DFT results

hybrid DFT (HSE06) run on wurtzite carborundum(10-10), d_slab = 10.7 Å, hydrogen termination finished: calculated direct gap Eg,dir = 4.087 eV [measured: bulk SiC (3C, F-43m): smallest direct gap 5.8 eV (X5v-X1c critical point transition, assigned with band calculation, reflectivity)]
DFT (r2SCAN) run on Y₂AlIn₅ (I4/mmm, No. 139) finished: isotropic aggregate VS = 2.113 km/s, θD from the mean sound velocity = 244.3 K
hybrid DFT (HSE06) run on Mg3S2Se (P-3m1), P substituting for Se, 1 in 4 (remark: doubtful) finished: total spin magnetic moment of the cell = 0.000 μB, maximum local spin moment = 0.000 μB
DFT (PBEsol) run on Sr₂HfSiO₆ (Fm-3m, No. 225) finished: calculated direct gap Eg,dir = 4.292 eV
HSEsol run on InAs, (110) film, about 9 Å thick, with Sb for the outermost As finished: electron affinity χ = 3.66 eV
DFT-LDA run on orthorhombic nickel monogermanide(001), 8.6 Å thick film (remark: doubtful: it includes the strain energy of another functional's geometry) finished: surface formation energy = 1.92 J/m2
PET-OMat-S (machine-learned potential) run on GdYSb₂ (R-3m, No. 166), calcium at the gadolinium position (CaGd), 1 in every 7 substituted finished: substitution energy E_sub = 0.73 eV
HSE06@PBE run on zinc silicon nitride(11-20) (R3m, No. 160), 9.2 Å thick film finished: ionization potential = 6.41 eV
rev-vdW-DF2 run on ZrPtS₂Te₂ (Pm, No. 6) finished: volume per atom = 23.9 Å^3/atom
DFT (r2SCAN) run on hexagonal-diamond germanium, neutral germanium self-interstitial (Geᵢ), simulation box of 48 atoms (remark: doubtful) finished: total spin magnetic moment of the cell = 0.318 μB, maximum local spin moment = 0.050 μB
DFT-LDA run on SnGeSi(100) (C2/m, No. 12), d_slab = 6.2 Å, hydrogen termination finished: calculated electronic band gap = 0.94 eV
PBE+D4 run on Bi₃Te₂Se (P3m1, No. 156), neutral bismuth vacancy (VBi) (site 2 of 6), 36-atom supercell, referenced to the pure elements (remark: doubtful: it includes the strain energy of another functional's geometry) finished: formation energy E_f = 1.80 eV
DFT-LDA run on V2WGe6 (C222) finished: density of electronic states g(E) within roughly 0.2 eV on either side of the Fermi level = 0.521 states/eV per atom
optB86b-vdW run on Sr₂PdO₃ (Immm, No. 71), neutral palladium self-interstitial (Pdᵢ), 30-atom supercell, referenced to the pure elements (remark: doubtful: it includes the strain energy of another functional's geometry) finished: formation energy E_f = 3.42 eV
DFT-LDA run on B1 zirconium(III) nitride(001), 6.8 Å thick film finished: work function φ = 2.65 eV [measured: ZrN (Fm-3m): work function 3.9 eV]
PBE0 run on GaAl₅Sb₆ (Pm, No. 6) finished: calculated maximum gap around the Fermi energy = 2.203 eV, calculated highest occupied to lowest unoccupied eigenvalue gap = 2.203 eV
PBEsol+D3(BJ) run on CdHgBr₄ (C2/m, No. 12), isolated sheet, 1L finished: electron affinity χ = 4.95 eV
HSE06@PBE run on InAlN₂ (I-42d, No. 122), neutral oxygen interstitial (Oᵢ), simulation box of 32 atoms finished: calculated maximum gap around the Fermi energy = 2.407 eV, calculated highest occupied to lowest unoccupied eigenvalue gap = 2.407 eV [measured: Al0.5In0.5N (alloy, wurtzite, P63mc): optical gap 2.56 eV (film, sputtered on sapphire, degenerate n-type 10^20-10^21 cm-3, Burstein-Moss shifted)]
hybrid DFT (HSE06) run on In₂WO₆(001) (P4₂/mnm, No. 136), 9.6 Å thick film finished: calculated direct gap Eg,dir = 2.833 eV
PET-OMAD-S (machine-learned potential) run on In8AlGa3P12 (P1) finished: volume per atom = 23.6 Å^3/atom
DFT (PBEsol) run on Sc2AlN3 (P-3m1), Si substituting for N (next to 3 Al and 3 Sc), 3.7% Si finished: lattice parameter a = 3.122 Å, cell length c = 7.495 Å, mean dopant-site bond length (CN = 6) = 2.445 Å, atomic volume change ΔΩ/Ω0 = 3.034 %
DFT (PBE) run on Zr₂Ti₃N₅(100) (C2/m, No. 12), 4.5 Å thick film finished: work function φ = 3.71 eV
DFT (PBEsol) run on Ge₃Si₅ (Pm, No. 6), antimony at the germanium position (SbGe) (site 2 of 3), 1 in every 12 substituted (remark: doubtful) finished: substitution energy E_sub = 0.78 eV
DFT (r2SCAN) run on MgZn₃O₄ (I222, No. 23), nitrogen at the oxygen position (NO), 1-in-16 doping, with -1.5% equibiaxial strain parallel to (100) finished: total spin magnetic moment of the cell = 1 μB, maximum local spin moment = 0.525 μB
DFT-LDA run on MgSn, (100) slab, roughly 11 angstroms thick, using the ordered phase's crystallographic axes, outermost magnesium atoms replaced by cadmium finished: calculated electronic band gap = 0.00 eV
DFT (PBEsol) run on Cs₂NF(100) (Imm2, No. 44), 7.4 Å thick film finished: surface formation energy = -0.12 J/m2
DFT (PBEsol) run on GaAlO3 (R-3), neutral Ga vacancy, 40-atom cell finished: total spin magnetic moment of the cell = 3 μB, maximum local spin moment = 0.385 μB
PET-MAD-S 1.6 (machine-learned potential) run on WMo₃SeSTe₆ (Pm, No. 6) (remark: doubtful: it includes the strain energy of another functional's geometry) finished: enthalpy of formation = -0.37 eV/atom
r²SCAN+rVV10 run on Li2TaNbO6 (R3), Ti substituting for Ta, 1 in 4 finished: maximum local spin moment = 0.161 μB
SevenNet-l3i5 (machine-learned potential) run on CdZnSSe (P3m1, No. 156), neutral cadmium vacancy (VCd) (next to 3 S and 1 Se), 32-atom supercell, referenced to the pure elements finished: formation energy E_f = 3.01 eV
DFT (PBE) run on AlGaN₂ (P4/mmm, No. 123) finished: direction-averaged optical dielectric constant = 6.440 [measured: Al0.5Ga0.5N (alloy, P63mc): electronic permittivity 4.4 (film, in the basal plane, infrared ellipsometry)]
DFT (r2SCAN) run on WGeSi (Cmmm), (100) surface, 9.3 Å film finished: density of electronic states g(E) within roughly 0.2 eV on either side of the Fermi level = 0.509 states/eV per atom